Computed values

MACE-MPA-0 (machine-learned potential) predicts that Ag3Cd2BiO6 (#12) (biaxial ε_∥ = -1%, (010) plane) has a lowest zone-centre optic mode frequency (negative when imaginary) of 31.71 cm^-1.

DFT-PBEsol predicts that PtAuAg2 (#160) has a mean density of states in a window of roughly ±0.2 eV centred on E_F of 0.345 states/eV per atom and a mean Fermi speed of 9.358 10⁵ m/s.

hybrid DFT (HSE06) predicts that Co2Si (Fm-3m) (+2% biaxial strain in the (001) plane) has a volume of 12 A^3/atom. Experiment gives unstrained Co2Si (Pnma) a volume of 10.89 Å³/atom (diffraction).

DFT (r2SCAN) gives ordered Hf0.25Zr0.75Ta0.5Nb0.5Ge (#5) a volume of 19 A^3/atom.

HSE06+D3 gives YSeI (Pmmn) (-2% biaxial strain in the (001) plane) a d_max from I to its first coordination shell of 3.016 Å and a relative change in the (001) interplanar spacing of 2.758 %.

SevenNet-0 (machine-learned potential) predicts that In5NP4 (#160) (+3% strain along the [0001] axis, no transverse cell relaxation) has a lowest zone-centre optic mode frequency (negative when imaginary) of 35.03 cm^-1.

PET-OMat-S (machine-learned potential) predicts that zinc(II) selenide (ZnSe) (-3% uniaxial deformation along [001]) has a ΔE vs. the undeformed cell of 2.903 meV atom⁻¹ and a stress along the uniaxial loading direction (positive for tension) of -1.293 GPa.

DFT-PBEsol gives ordered Mg0.75Zn0.25Se (#215) an incompressibility of 52 GPa.